{"formula": "Pt5InP", "sg": "P4/mmm, #123", "case": "-1.5% (001) biaxial strain", "xc": "MACE-MPA-0 (machine-learned potential)", "strain-induced change in total energy [meV per atom]": 6.962, "mean biaxial stress (tension positive) [GPa]": -4.805}
{"formula": "PbSn4S5", "sg": "I4/mmm, #139", "case": "uniaxially strained by +2% along [110], zero transverse strain", "xc": "DFT (PBEsol)", "strain-induced change in total energy [meV per atom]": 4.116, "uniaxial stress σ (positive in tension) [GPa]": 2.701}
{"formula": "oldhamite (CaS)", "xc": "AM05", "volume [Å³ per atom]": 22.7, "expt.": "volume 23.03 Å³/atom (diffraction)"}
{"formula": "Sr2YInSe5", "sg": "Cmc2_1, #36", "xc": "MACE-MPA-0 (machine-learned potential)", "volume [Å³ per atom]": 28.4}
{"formula": "ReSSe", "sg": "R3m, #160", "xc": "r²SCAN+rVV10", "DOS(EF) [states/eV per atom]": 0.676, "mean Fermi velocity ⟨vF⟩ [10⁵ m/s]": 3.857}
{"formula": "In2Ga2AlN5", "sg": "C222_1, #20", "case": "uniaxially strained by +1% along [010], zero transverse strain", "xc": "CHGNet 0.3.0+D3(BJ) (machine-learned potential)", "strain-induced change in total energy [meV per atom]": 0.901, "uniaxial stress σ (positive in tension) [GPa]": 2.289}
{"formula": "CuAl2-type FeSn2", "case": "magnetic ordering: ferromagnetic", "xc": "WC", "magnetic moment per atom [μB per atom]": 0.45}
{"formula": "O3-LiCoO2", "case": "+1% (0001) biaxial strain", "xc": "DFT (PBE)", "remark": "doubtful", "εs": 18.1}
{"formula": "Mg3ZnO4", "sg": "Pm-3m", "xc": "DFT-LDA", "remark": "doubtful", "directionally averaged hole effective mass (harmonic mean) [m_e]": 0.902}
{"formula": "WMoO4", "sg": "Cm, #8", "case": "under 4 GPa", "xc": "HSE06@PBE", "calculated minimum vertical band gap [eV]": 2.099}
{"formula": "TaTiN2", "sg": "P-6, #174", "case": "-0.75% (0001) biaxial strain", "xc": "DFT (PBEsol)", "N(E) within ~0.4 eV of EF [states/eV per atom]": 0.341, "strain-induced change in total energy [meV per atom]": 2.440, "mean biaxial stress (tension positive) [GPa]": -4.808}
{"formula": "AlCoPtNi", "sg": "Pmmm", "case": "+2% uniaxial strain along [001]", "xc": "EAM (force field)", "strain-induced change in total energy [meV per atom]": 0.971, "uniaxial stress σ (positive in tension) [GPa]": 1.256}